First-principles data

Experiment gives Sr3(PO4)2 (R-3m) a bulk modulus of 89.5 GPa (powder, room-temperature synchrotron XRD in multianvil press to 20 GPa). When α-tristrontium phosphate is calculated with rev-vdW-DF2, the bulk modulus B0 is 94 GPa. When Pr2O3 (P-3m1) is measured, the optical gap is 3.9 eV (at an unstated temperature, on a single crystal). When hexagonal dipraseodymium trioxide (structure relaxed at the r²SCAN level) is calculated with PBE0 (remark: 4f levels left out), the calculated Eg is 5.92 eV.